Calculated properties

| Crystal | Symmetry | Case | Theory | Remark | Result | measured |
|---|---|---|---|---|---|---|
| monoclinic SnCSi₂O₈ | #5 | at 2 GPa | DFT (LDA) | - | computed band gap 2.79 eV | - |
| tetragonal beryllium selenate (BeSeO₄) | #82 | on the lattice of BeSO4 | GW (G0W0@PBE) | - | computed band gap 7.29 eV | - |
| rhombohedral HgZnSeTe | #160 | -3% uniaxial strain along [0001], other dimensions held | MACE-MPA-0 (machine-learned potential) | - | lowest optical phonon at the zone centre (negative if imaginary) 25.14 cm⁻¹ | - |
| wurtzite zinc(II) sulfide | #186 | - | DFT (r2SCAN) | - | mean electron effective mass 0.20 m_e | electron mass = 0.28 m_e (experimental value quoted from Madelung's 1992 compilation) |
| spinel magnesium gallium oxide | #227 | - | GFN1-xTB (tight binding) | - | elastic Debye temperature 419.8 K | - |
| AuBiPI | R3m | - | PET-OMat-S (machine-learned potential) | doubtful: it relaxed to a cell whose proportions differ from the given one's by over 8% | bulk modulus 20 GPa | - |
| cubic AgCu₂Ti | #216 | - | SevenNet-0 (machine-learned potential) | - | formation energy 0.05 eV/atom | - |
| hexagonal Co₂AgCu | #187 | on the lattice of Co2AgAl | WC | - | net magnetic moment 0.85 μB/atom | - |